DFT results

Task: estimate the DFT-LDA result for the neutral In self-interstitial in GaInPAs (R3m) (28 atoms per supercell).
Answer: largest displacement magnitude among host-lattice atoms 2.434 angstrom

Q: What does GFN1-xTB (tight binding) give for Sn4Si3Ge5 (Cm)?
A: The speed of sound (longitudinal, polycrystalline) is 4.568 km/s, the polycrystalline transverse sound velocity is 2.291 km/s and the Debye temperature from elastic constants is 257.8 K.

Task: estimate the rev-vdW-DF2 result for a sheet of monoclinic InSe (C2/m) (2 layers).
Answer: energy of cleavage 0.4 J m⁻²

Q: What does DFT (PBE) give for a (11-20) slab of AlInPAs (R3m) (10.1 Å slab)?
A: The electron affinity is 4.2 eV.

Task: estimate the DFT-LDA result for a (110) slab of D03 GaFe3 (8.0 Å slab) (remark: doubtful: it includes the strain energy of another functional's geometry).
Answer: surface energy γ 2.5 J m⁻²

Q: What does DFT (PBE) give for Mn substituting for Co in Fe4Co (R-3m) (25% Mn) (remark: doubtful)?
A: The DOS within ~0.4 eV of EF is 0.832 states/eV per atom.

Task: estimate the DFT (PBEsol) result for the (100) surface of TiW (Cmmm) (9.4 Å film).
Answer: surface energy γ 2.9 J m⁻²

Task: estimate the r2SCAN meta-GGA result for a Zn-on-Al substitution in TiSi2-type Al2Ru (on 1 of 16 sublattice sites).
Answer: unit-cell edge length a 4.689 angstrom, lattice parameter b 7.962 angstrom, cell length c 8.820 angstrom, average distance from the impurity site to the 10 nearest atoms 2.639 angstrom and relative change in volume per atom -0.079 %

Task: estimate the DFT (PBE) result for a (100) slab of ordered CdSe0.5S0.5 (Pmn2_1) (4.3 Å slab).
Answer: ionization potential (IP) 5.9 eV

Q: What does DFT (PBEsol) give for a (010) slab of BiCdO2Br (P2_1/m) (6.3 Å slab)?
A: The mean nearest-neighbour distance is 2.223 angstrom, the film thickness (nucleus to nucleus) is 4.708 angstrom and the closest atom–atom distance is 2.098 angstrom.

Q: What does DFT (PBEsol) give for the (100) surface of HfO2 (Pca21) (5.2 Å film)?
A: The mean nearest-neighbour distance is 1.987 angstrom, the film thickness (nucleus to nucleus) is 4.476 angstrom and the closest atom–atom distance is 1.983 angstrom.

Q: What does DFT (PBEsol) give for a neutral Zr interstitial in Hf3ZrO8 (I-42m) (24-atom cell)?
A: The largest displacement magnitude among host-lattice atoms is 0.217 angstrom.

Q: What does LAK give for an ultrathin sheet of orthorhombic germanium(II) selenide (3 ML)?
A: The calculated Eg is 1.2 eV.
As measured, GeSe (Pnma) has a band gap of 1.26 eV (nanostructure, 4 layers, diffuse reflectance).

Q: What does DFT (PBE) give for a neutral Ga vacancy (site 2 of 2) in Ga2BiLaO6 (R3) (30 atoms per supercell)?
A: The calculated largest Eg near the Fermi energy is 2.259 eV and the calculated highest occupied to lowest unoccupied eigenvalue gap is 0.000 eV.

Q: What does DFT (PBE) give for a (110) surface slab of BP (boron monophosphide) (~11 Å thick, outermost P replaced by N)?
A: The electron affinity is 4.6 eV.

Task: estimate the DFT (PBE) result for a (100) slab of ordered Ge0.8Si0.2 (C2/m) (slab thickness 5.8 Å, H-passivated).
Answer: ionization potential (IP) 5.0 eV

Task: estimate the HSE06@PBE result for an ultrathin sheet of Sn3S2Se4 (C2/m) (2 ML).
Answer: calculated Eg 1.3 eV

Task: estimate the DFT (PBEsol) result for a neutral O vacancy (site 1 of 5) in ordered Mg0.2Zn0.8O (R3m) (30 atoms per supercell).
Answer: mean radial displacement of the defect's first coordination shell (positive outward) -0.202 angstrom and largest displacement magnitude among host-lattice atoms 0.274 angstrom

Task: estimate the r2SCAN meta-GGA result for a (110) slab of NaSbO2 (sodium metaantimonite) (C2/c) (9.2 Å slab).
Answer: ionization potential (IP) 4.2 eV

Q: What does vdW-DF-C09 give for a sheet of YOI (P4/nmm) (1 layer)?
A: The electron affinity is 2.8 eV.

Q: What does r2SCAN meta-GGA give for NbTiHfN3 (C2)?
A: The DOS within ~0.4 eV of EF is 0.362 states/eV per atom.

Q: What does DFT (PBEsol) give for a (001) slab of FeSi-type ruthenium monosilicide (7.0 Å slab)?
A: The surface energy γ is 2.4 J m⁻².

Q: What does DFT (PBEsol) give for a Se-on-P substitution in In3P2As (P-3m1) (on 1 of 8 sublattice sites)?
A: The energy of substitution is -1.0 eV.

Task: estimate the HSE06@PBE result for the (110) surface of Cs2Au2Br3Cl3 (Fmm2) (12.0 Å film) (remark: doubtful: the k-mesh, or the interpolation on it, may be too coarse).
Answer: ionization potential (IP) 7.3 eV